With DFT-r2SCAN, we obtain for Ce$_2$CoCu$_3$Si$_4$ [P4$_2$/nnm] a V/N of 16.2 A^3/atom.
Calculations on Li$_5$Fe$_6$P$_6$ [Cmm2] with DFT-PBEsol yield a V/N of 13.6 A^3/atom.
Calculations on Ba$_3$Tb$_2$O$_5$I$_2$ [P4$_2$/mnm] with r2SCAN+rVV10 yield a V/N of 22.9 A^3/atom.
Calculations on SbAs$_3$TeS$_5$ [P2$_1$] with r2SCAN+D4 yield a V/N of 26.5 A^3/atom.
Experiment gives RhIn (Pm-3m) a volume of 16.32 Å³/atom (diffraction). Calculations on B2 RhIn with DFT-r2SCAN yield a V/N of 16.4 A^3/atom.
Calculations on Li$_4$CaZnFe$_4$O$_{10}$ [Cm] with DFT-r2SCAN yield a V/N of 11.6 A^3/atom.
Calculations on Zr$_6$Ta$_3$Mo$_2$C$_9$ [I4/mmm] with DFT-r2SCAN yield a V/N of 13.0 A^3/atom.
With r2SCAN+rVV10, we obtain for CsInSnTe4 [I-4] a V/N of 41.0 A^3/atom.
Calculations on KAlSe$_2$ [C2/c] with HSEsol yield a V/N of 27.7 A^3/atom.
Measurements on CrVO4 (Cmcm) find a volume of 11.38 Å³/atom (diffraction). Calculations on CrVO$_4$ [Cmmm] with DFT-PBE yield a V/N of 9.8 A^3/atom.
Calculations on La$_3$(CN$_2$)$_4$I [P2$_1$/m] with r2SCAN+rVV10 yield a V/N of 15.9 A^3/atom.
Calculations on ordered K$_{0.25}$Li$_{0.75}$Br [P6$_3$mc] with DFT-r2SCAN yield a V/N of 30.1 A^3/atom.